| crystal | space group | case | functional | remark | result | measured |
|---|---|---|---|---|---|---|
| TiNbNi | No. 46 | - | DFT (PBEsol) | - | DOS near EF (about ±0.4 eV) 1.106 states/eV per atom | - |
| Ti₃FeS₆ | No. 163 | neutral native Ti interstitial, 40-atom cell | DFT (PBEsol) | - | DOS near EF (about ±0.4 eV) 0.680 states/eV per atom; spin polarization around the Fermi energy -4.97 %; total spin magnetic moment of the cell 5.696 μB; maximum site-projected spin moment 2.227 μB | - |
| La₅Ag₂Sn | No. 140 | Y atom occupying a La lattice site (12-fold site), 1 in 20 | DFT (PBEsol) | - | DOS near EF (about ±0.4 eV) 1.287 states/eV per atom | - |
| delafossite CuFeO₂ | No. 166 | - | DFT (PBEsol) | doubtful: it relaxed to a cell whose proportions differ from the given one's by over 8% | DOS near EF (about ±0.4 eV) 0.612 states/eV per atom; spin polarization around the Fermi energy -86.99 %; maximum site-projected spin moment 0.926 μB | ordered moment 4.4 μB (for Fe, by neutron diffraction) |
| Nb2Mo2S3Se5 | P3m1 | Te substituting for Se (site 2 of 5), 1 in 15 | DFT-LDA | - | DOS near EF (about ±0.4 eV) 0.423 states/eV per atom | - |
| Zr₆RuTe₂ | No. 157 | neutral Zr monovacancy (13-fold site), 27-atom cell | HISS | - | DOS near EF (about ±0.4 eV) 0.592 states/eV per atom | - |
| IrSn₂ | No. 225 | Ag atom occupying a Sn lattice site, 1 in 16 | DFT (r2SCAN) | - | DOS near EF (about ±0.4 eV) 0.460 states/eV per atom | - |
| MgLaSn | No. 139 | neutral O at an interstitial site, 30-atom cell | MS-B86bl | doubtful: the average over energy may be far from the value at the Fermi level itself, and can even change the other way | DOS near EF (about ±0.4 eV) 0.467 states/eV per atom | - |
| Mg₂NiIn₈ | No. 123 | neutral C at an interstitial site, 33-atom cell | SOGGA | - | DOS near EF (about ±0.4 eV) 0.421 states/eV per atom | - |
| Y₂CS | No. 166 | neutral Y monovacancy, 28-atom cell | DFT (PBEsol) | - | DOS near EF (about ±0.4 eV) 0.565 states/eV per atom | - |
| HfPd₂P₂ | No. 164 | - | hybrid DFT (HSE06) | - | DOS near EF (about ±0.4 eV) 0.479 states/eV per atom | - |
| VIr₆Rh | No. 123 | Nb atom occupying a vanadium lattice site, 1 in 4 | DFT (PBEsol) | - | DOS near EF (about ±0.4 eV) 0.922 states/eV per atom | - |
| Nb₂CP MAX phase | - | neutral P monovacancy, 32-atom cell | rSCAN | - | DOS near EF (about ±0.4 eV) 0.361 states/eV per atom | - |
| Nb₃MnS₆ | No. 182 | Cd atom occupying a Mn lattice site, 1 in 4 | DFT (PBEsol) | - | DOS near EF (about ±0.4 eV) 0.356 states/eV per atom; spin polarization around the Fermi energy 39.84 %; total spin magnetic moment of the cell 11.57 μB; maximum site-projected spin moment 3.594 μB | - |
| Ag₁₀Zn₂AsP | No. 139 | - | DFT (PBEsol) | - | DOS near EF (about ±0.4 eV) 0.325 states/eV per atom; GH 25.93 GPa; Young's modulus (Voigt–Reuss–Hill average) 71.56 GPa; highest Γ-point phonon frequency of the simulation cell 249.0 cm^-1; energy relative to the composition-weighted average of Ag₅ZnP and Ag₅ZnAs in their P4/mmm forms 1.476 meV per atom; νH 0.380 | - |
| TiRhP | P31m | neutral Rh-on-Ti antisite, 27-atom cell | HSEsol | - | DOS near EF (about ±0.4 eV) 0.410 states/eV per atom | - |